DFT results

| formula | symmetry | case | theory | remark | result | experiment |
|---|---|---|---|---|---|---|
| KRbSn2O3 | R-3m | +1.6% biaxial strain in the (0001) plane, other dimensions held | PET-MAD-S 1.6 (machine-learned potential) | - | energy relative to the unstrained cell 3.612 meV/atom; mean in-plane stress, positive in tension 1.548 GPa | - |
| tetragonal Cu5FBr4 | I4/mmm, no. 139 | under an applied pressure of 9 GPa | rVV10 | - | density of states within about 0.2 eV of the Fermi level 0.082 states/eV per atom | - |
| monoclinic ordered Sc0.6Al0.4N | C2/m, no. 12 | - | DFT (PBEsol) | - | energy of formation -1.72 eV per atom | - |
| tetragonal lithium lead tungsten oxide (Li2PbWO6) | P4/m, no. 83 | - | r2SCAN meta-GGA | doubtful: it includes the strain energy of another functional's geometry | energy of formation -1.76 eV per atom | - |
| orthorhombic cobalt palladium silicide (Co3PdSi8) | Cmmm, no. 65 | - | BLYP | - | density of states within about 0.4 eV of the Fermi level 0.285 states/eV per atom | - |
| tetragonal ZrSrO3 | I4/mcm, no. 140 | - | DFT (PBE) | - | mean electron mass 0.69 electron masses | - |
| MgCdZn2O4 | Amm2 | -2.4% biaxial strain in the (001) plane | MACE-MPA-0+D3(BJ) (machine-learned potential) | - | volume 13.4 Å³ per atom | - |
| indium telluride (InTe) | - | two-dimensional structure | DFT (PBEsol) | without LO-TO splitting | top optical phonon 206 cm⁻¹ | - |
| Pt | Fm-3m | - | r2SCAN meta-GGA | - | elastic constant C44 62.77 GPa; Poisson's ratio (Hill average) 0.406; longitudinal speed of sound in a polycrystal 4.055 km/s; transverse speed of sound in a polycrystal 1.612 km/s; elastic Debye temperature 218.9 K | C44 73.4 GPa (single crystal, 300 K, inelastic X-ray scattering), Poisson's ratio 0.39 (298 K), longitudinal speed of sound 4080 m/s (fcc, 293 K), transverse speed of sound 1730 m/s (293 K), Debye temperature 225 K |
| rhombohedral B2NP | R3m, no. 160 | under biaxial strain of -2% in the (0001) plane | PET-MAD-S 1.6 (machine-learned potential) | without LO-TO splitting | top optical phonon 1016 cm⁻¹ | - |
| monoclinic MnSbS2Br | C2/m, no. 12 | magnetic moments reversed on every other (001) plane | DFT (PBEsol) | - | net moment 0.00 μB per atom | - |
| NbMoS4 | - | sheet, +2% uniaxial strain in its plane, at right angles to a shortest lattice vector | DFT (PBEsol) | - | transverse strain in the plane -0.489 % | - |
| orthorhombic intermetallic AgCuAl | Imm2, no. 44 | under an applied pressure of 3 GPa | vdW-DF | - | volume 15.0 Å³ per atom | - |
| hexagonal intermetallic AuZn3 | P-6m2, no. 187 | - | AM05 | doubtful | mean Fermi velocity 11.43 10⁵ m/s | - |
| monoclinic scandium titanium oxide (Sc2Ti2O7) | C2/m, no. 12 | uniaxial strain ∥ [100]: -0.75% | r2SCAN meta-GGA | doubtful | mean electron mass 3.23 electron masses | - |
| Au2CuGe3 | P-3m1 | +1.5% biaxial strain in the (0001) plane, other dimensions held | DFT (PBE) | - | density of states within about 0.4 eV of the Fermi level 0.372 states/eV per atom; energy relative to the unstrained cell 4.358 meV/atom; mean in-plane stress, positive in tension 2.591 GPa | - |
| orthorhombic intermetallic Fe3Co2 | Fmmm, no. 69 | biaxially strained by +2.25% in the (001) plane, cell otherwise fixed | PET-OMat-S (machine-learned potential) | - | energy relative to the unstrained cell 12.84 meV/atom; mean in-plane stress, positive in tension 7.880 GPa | - |
| rhombohedral indium gallium aluminum selenide (InGaAl2Se6) | R3, no. 146 | - | DFT (PBE) | - | theoretical band gap 0.25 eV | - |
| β-MoSi2 | - | - | HSE06 hybrid DFT | - | theoretical smallest direct gap 1.142 eV | - |
| rhombohedral indium iron oxide (InFe3O6) | R3, no. 146 | under biaxial strain of -1.5% in the (0001) plane | DFT-LDA | - | net moment 0.50 μB per atom | - |
| rhombohedral ordered Cd0.5Zn0.5Te | R3m, no. 160 | - | bond-order (force field) | - | energy relative to the P-4m2 structure 11.37 meV/atom | - |
| 4H-SiC | P63mc, no. 186 | initial space group P63mc | DFT (PBEsol) | - | theoretical smallest direct gap 3.234 eV | SiC (cubic, F-43m): smallest direct gap 6.0 eV (300 K) |
| hexagonal La2MgP2Te | P-6m2, no. 187 | - | optB88-vdW | - | hole mass (harmonic mean over directions) 0.540 m_e | - |
| CdMgSSe | P3m1 | - | DFT (PBEsol) | - | lowest optical phonon at the zone centre (negative if imaginary) 47.74 cm⁻¹ | - |